First-principles data

Cl6PbSi (space group C2, #5), -2.4% strain applied along the [100] axis | MACE-MPA-0+D3(BJ) (machine-learned potential) | strain energy: 0.631 meV/atom | uniaxial stress σ (positive in tension): -0.302 GPa
STeZn2 (space group P-4m2, #115), -2.25% equibiaxial strain in (110), other strain components zero | PET-OMAD-S (machine-learned potential) | lowest optical phonon frequency at Γ (imaginary shown as negative): 62.69 cm⁻¹
rhodium aluminide (space group P63/mmc, #194) | DFT (LDA) | average volume per atom: 13.5 Å^3/atom
Cl3K2Na (space group P-3m1, #164), (0001)-plane biaxial strain: -0.75% | DFT-PBEsol | (0001) out-of-plane strain: 0.723 %
lithium aluminium oxide (space group P4mm, #99), using the LiGaO2 cell parameters | DFT-HSE06 | calculated lowest direct band-gap energy E_dir: 2.650 eV
magnesium hafnate (space group C2/m, #12), using the MgTiO3 cell parameters | B3LYP | calculated electronic band gap: 5.98 eV
AlInO6Sc2 (space group P-6m2, #187) | DFT-PBEsol | electron effective mass m*: 0.55 m0
AlAsGa2InP3 (space group Cm, #8) | MACE-MPA-0 (machine-learned potential) | average volume per atom: 22.8 Å^3/atom
cubic LaAlO3 (space group Pm-3m), -4.5% uniaxial strain along [111] | SevenNet-l3i5 (machine-learned potential) | average volume per atom: 10.8 Å^3/atom; vs measured: unstrained LaAlO3 (Pm-3m): volume = 11.11 Å³/atom (diffraction)
CuI2P2Ru2 (space group F-43m, #216), +1% strain applied along the [111] axis | PET-MAD-S 1.6 (machine-learned potential) | strain energy: 0.676 meV/atom | uniaxial stress σ (positive in tension): 0.989 GPa
Ge3Si2Sn (space group P3m1, #156), -0.5% strain applied along the [0001] axis | B3LYP | calculated electronic band gap: 0.99 eV
CuO (space group P42/mmc), +3% shear strain between [110] and [001] | WC | density of states within about 0.2 eV of the Fermi energy: 0.558 states/eV per atom | average v_F: 2.967 10⁵ m/s | strain energy: 0.258 meV/atom | τ: 0.276 GPa